Simulation summary

Calculations on AlFeSi [C2/m, No. 12] with PBEsol+DMFT yield a largest long-lived d-shell local moment in the paramagnetic state of 0.364 Bohr magnetons, a max. instantaneous d moment of 1.674 Bohr magnetons and a ratio of the quasiparticle effective mass to the band mass of 1.464.

With HSE06, we obtain for TiMg$_2$O$_4$ [Imma, No. 74] an E$_{form}$ of -3.04 eV atom⁻¹. As measured, TiMg2O4 (alloy, Fd-3m) has a formation enthalpy of -2163 kJ/mol (298 K, quoted from thermochemical tables).